First-principles data

Within r2SCAN+rVV10, rhombohedral thallium indium diselenide (R-3m) is found to have a crystallographic density D$_{x}$ of 7.40 g/cm3, an E$_{hull}$ (compound itself excluded from the hull) of 17 meV per atom and an E$_{coh}$ of 3.24 eV per atom. Experiment gives TlInSe2 (tetragonal, I4/mcm) a density of 7.18 g/cm³ (single crystal, 293 K).

Bi3Fe5O12 (Ia-3d) was studied in r2SCAN+rVV10, where its net magnetization equals 0.25 Bohr magnetons per atom.

The (111) face of orthorhombic intermetallic Pr$_{2}$NiSn$_{6}$ (Cmmm) (non-spin-polarized) was studied in DFT-r2SCAN, where its work function equals 3.75 eV.

The (112) face of tetragonal Ta$_{5}$Ge$_{3}$ (tantalum germanide) (I4/mcm) was studied in DFT-r2SCAN, where its work function equals 3.92 eV.

Within DFT-r2SCAN, Sr6Mn2Fe2O13 (Cmmm) is found to have a maximum local moment m$_{max}$ of 3.56 μ_B, a μ$_{0M}$ of 0.00 T and a lowest energy among non-FM spin configurations, referenced to FM of -12 meV per magnetic atom.

Within DFT-r2SCAN, the neutral rhodium vacancy in cubic intermetallic Gd$_{5}$Rh$_{11}$ (F-43m) (Rh-rich regime) is found to have a formation energy of 0.21 eV.

Within r2SCAN+rVV10, tetragonal SrMnGe (strontium manganese germanide) (P4/nmm) is found to have a crystallographic density D$_{x}$ of 5.02 g/cm3, an E$_{hull}$ (compound itself excluded from the hull) of -62 meV per atom and an E$_{coh}$ of 3.74 eV per atom.

monoclinic HgZn$_{36}$Mn$_{2}$PtTe$_{40}$ (Pm) was studied in DFT-HSE06, where its computed band gap equals 0.00 eV.

(CS2)(S12) (R-3m) was studied in r2SCAN+rVV10, where its V/N equals 25.4 Å3/atom. Experimentally, (CS2)(S12) (R-3m) has a volume of 25.30 Å³/atom (diffraction).

Within DFT-r2SCAN, tetragonal ZrNiSi$_{2}$ (zirconium nickel silicide) (P4/nmm) (remark: the magnetic order is undecided) is found to have a net magnetization of 0.00 Bohr magnetons per atom.

Within DFT-r2SCAN, cubic Pt$_{2}$Sc$_{2}$O$_{7}$ (platinum scandium oxide) (Fd-3m) is found to have a modulus of rigidity of 116 GPa and a Young's modulus (Y) of 297 GPa.

Within DFT-r2SCAN, rhombohedral Zr$_{4}$TlC$_{3}$Sb (R3m) is found to have a computed band gap of 0.00 eV.

Within a learned potential, on a structure that the potential relaxed and DFT didn't, trigonal Re$_{12}$Zn$_{5}$B (rhenium zinc boride) (P31m) is found to have an equilibrium volume V$_{0}$ from ML force field relaxation only (no DFT relaxation) of 14.39 Å3/atom, a ΔE$_{f}$ with both energy and relaxation from an ML potential instead of DFT of 0.101 eV per atom and a machine-learned force field energy above the hull of competing phases (MLFF-optimised geometry, not optimised by DFT) of 163 meV per atom.

Within optB86b-vdW, monoclinic SbSe$_{2}$ (C2/m) is found to have a computed band gap of 0.52 eV.

Within r2SCAN+rVV10, trigonal cadmium hydroxychloride (P-3m1) is found to have a modulus of rigidity of 16 GPa and a Young's modulus (Y) of 41 GPa.

Within DFT-r2SCAN, cubic Ni$_{3}$Zn$_{2}$B (nickel zinc boride) (P4$_{1}$32) is found to have a V/N of 10.5 Å3/atom.

tetragonal ordered KTa$_{0.5}$Nb$_{0.5}$O$_{3}$ (P4mm) was studied in DFT-HSE06, where its computed band gap equals 2.96 eV. Experiment gives KTa0.5Nb0.5O3 (alloy) a band gap of 3.6 eV.

Within DFT-r2SCAN, rhombohedral intermetallic Ti$_{3}$Cr$_{2}$Tc$_{2}$ (R-3m) is found to have a crystallographic density D$_{x}$ of 7.17 g/cm3, an E$_{hull}$ (compound itself excluded from the hull) of 39 meV per atom, an E$_{coh}$ of 5.08 eV per atom and a density of states at the Fermi energy of 0.86 per eV per atom.

Within DFT-r2SCAN, GaTi8N4 (I4/m) is found to have an E$_{form}$ of -1.38 eV per atom.

Within DFT-r2SCAN, tetragonal Zr$_{4}$TiGe$_{3}$ (zirconium titanium germanide) (I4/mcm) is found to have a net magnetization of 0.00 Bohr magnetons per atom.

The (310) face of tetragonal TaNb$_{4}$S$_{4}$ (tantalum niobium sulfide) (I4/m) was studied in DFT-r2SCAN, where its surface energy per unit area equals 1.04 J m-2.

AcSi (Cmcm) was studied in DFT-r2SCAN, where its V/N equals 28.9 Å3/atom.

Within band alignment in G0W0 (on r2SCAN's bands), the (010) surface of Ga2AlSe2S2 (Pnnm) is found to have an ionisation energy of the most stable surface (G₀W₀) of 7.46 eV and a depth of the G0W0 quasiparticle conduction band edge below the vacuum level of 4.50 eV.

cubic RaZn$_{7}$Sc$_{16}$O$_{32}$ (radium zinc scandium oxide) (P-43m) was studied in r2SCANh, where its net magnetization equals 0.00 Bohr magnetons per atom.

rhombohedral Ho$_{3}$As$_{5}$O$_{12}$ (R3) was studied in DFT-HSE06 (remark: 4f levels left out), where its computed band gap equals 4.89 eV.

Within r2SCAN+rVV10, orthorhombic BaLaBiBeS$_{5}$ (P2$_{1}$2$_{1}$2$_{1}$) is found to have a crystallographic density D$_{x}$ of 5.20 g/cm3 and an E$_{coh}$ of 4.81 eV per atom.

Cs2AgInCl6 double perovskite (Fm-3m) was studied in r2SCAN+rVV10, where its hydrogenic donor binding energy equals 92.94 meV, its effective Bohr radius of a hydrogenic donor equals 10.6 Å and its static permittivity ε$_{s}$ in the screened Coulomb potential of a point charge equals 7.9.

Within DFT-HSE06, tetragonal ordered Mg$_{0.25}$Hg$_{0.5}$Cd$_{0.25}$Te (I-42m) is found to have a computed minimum direct band gap of 1.11 eV and a computed fundamental gap including spin–orbit effects of 0.82 eV.

orthorhombic K$_{2}$Pd$_{3}$Se$_{4}$ (potassium palladium selenide) (Fmmm) was studied in DFT-r2SCAN, where its crystallographic density D$_{x}$ equals 5.08 g/cm3, its E$_{hull}$ (compound itself excluded from the hull) equals -44 meV per atom and its E$_{coh}$ equals 3.49 eV per atom.

Within DFT-r2SCAN, orthorhombic Pd$_{3}$SbS$_{5}$ (P2$_{1}$2$_{1}$2$_{1}$) is found to have a V/N of 19.5 Å3/atom.

Within DFT-r2SCAN, monoclinic Na$_{2}$Si$_{2}$O$_{3}$Se$_{2}$ (C2) is found to have a net magnetization of 0.00 Bohr magnetons per atom.

orthorhombic CsSc$_{2}$ThTe$_{2}$ (cesium scandium thorium telluride) (Amm2) was studied in DFT-r2SCAN, where its V/N equals 31.5 Å3/atom.